First-principles data

According to r²SCAN, Ga7O28Si8Tc (P1, #1) has a bulk modulus B0 of 119 GPa.
At the r²SCAN+rVV10 level, As2SiTe4 (R-3m, #166) shows a mass per unit volume of 6.07 g/cm^3, an energy above the convex hull of competing phases of 112 meV atom⁻¹, a cohesive energy (E_coh) of 2.91 eV atom⁻¹ and a N(EF) of 0.03 per eV per atom.
At the HSE06 with spin-orbit coupling where it matters, at 300 K level, the zinc beryllium nitride ZnBe2N2 (P-3m1, #164) shows a density of states effective mass for electrons mde with the HSE06 hybrid functional of 1.97 m0.
According to r²SCAN+rVV10, tetragonal platinum(II) sulfide has a mass per unit volume of 10.22 g/cm^3, an energy above the convex hull of competing phases of -104 meV atom⁻¹ and a cohesive energy (E_coh) of 5.08 eV atom⁻¹. When PtS (P42/mmc) is measured, the density is 10.25 g/cm³ and the cohesive energy is 4.83 eV per atom.
According to HSE06, lanthanum vanadate (P2_1/c, #14) has a calculated minimum direct energy gap of 5.25 eV.
According to r²SCAN+rVV10, Mg2ZnBeTe4 (I-4) has a bulk modulus B0 of 47 GPa.
According to HSE06, Bi8In3IrTa3SbO28 (P1) has a V/N of 14.2 Å³ per atom.
According to r²SCAN+U, the (100) surface plane of lanthanum nickel oxide La2NiO4 (P4_2/ncm, #138) (on: anion) has a H adsorption energy at an anion site of -0.05 eV.
At the r²SCAN level, the (112) surface plane of strontium zinc oxide Sr2Zn3O5 (Immm, #71) shows a surface energy γ of 1.00 J m⁻².
According to r²SCAN, Mg3O12TeW2(11-3) surface (P2/c, #13) has a surface energy γ of 0.93 J m⁻².
At the r²SCAN level, the cesium tantalum tungsten antimonide CsTa14W20Sb4 (P4/mmm, #123) shows a net magnetic moment μ of 0.00 μB/atom.
At the r²SCAN level, the silver palladium oxide AgPd7O12 (P2/m, #10) shows a mass per unit volume of 7.69 g/cm^3, an energy above the convex hull of competing phases of -7 meV atom⁻¹, a cohesive energy (E_coh) of 3.79 eV atom⁻¹ and a N(EF) of 0.24 per eV per atom.
According to HSE06, BaNaO6TaTi (F-43m, #216) has a heat of formation of -2.96 eV atom⁻¹.
At the HSE06 level, pyrochlore gadolinium titanate shows a calculated VBM–CBM gap of 4.47 eV. Experiment gives it a band gap of 3.5 eV (cubic pyrochlore).
At the r²SCAN level, intermetallic Ti2MoBe(001) surface (P4/mmm, #123) shows a surface energy γ of 2.10 J m⁻².
At the r²SCAN level, intermetallic W3Al(100) surface (Pm-3n, #223) shows a surface energy γ of 3.22 J m⁻².
According to r²SCAN+rVV10, AsCdSeY(01-11) surface (P3m1, #156) (remark: may be polar) has a surface energy γ of 0.72 J m⁻².
At the r²SCAN level, the hafnium tungsten carbide HfWC2 (P6_3/mmc, #194) shows a heat of formation of -0.57 eV atom⁻¹.
At the r²SCAN+rVV10 level, lithium gallium selenide (P2/m, #10) shows a V/N of 23.5 Å³ per atom. As measured, LiGaSe2 (Pna21) has a volume of 22.98 Å³/atom (diffraction).
At the r²SCAN level, intermetallic LiIrPt3Zn3 (R-3m, #166) shows a V/N of 13.6 Å³ per atom.
According to r²SCAN, Ge4K3Na3O(10-10) surface (P6_3mc, #186) (remark: perhaps lowered by a distortion) has a surface energy γ of 0.33 J m⁻².
At the r²SCAN level, the tantalum indium carbide Ta3In2C2 (P-3m1, #164) shows a V/N of 15.6 Å³ per atom.
According to an estimate of Ce³⁺'s light (PBEsol ΔSCF and a learned potential's force constants, scaled to measurement), the cesium yttrium iodide Cs3YI6 (P2_1/c, #14) has an estimated Ce³⁺ 5d→4f emission energy of 3.31 eV.
At the r²SCAN+rVV10 level, As6O4Se5 (Pmn21) shows a bulk modulus B0 of 17 GPa.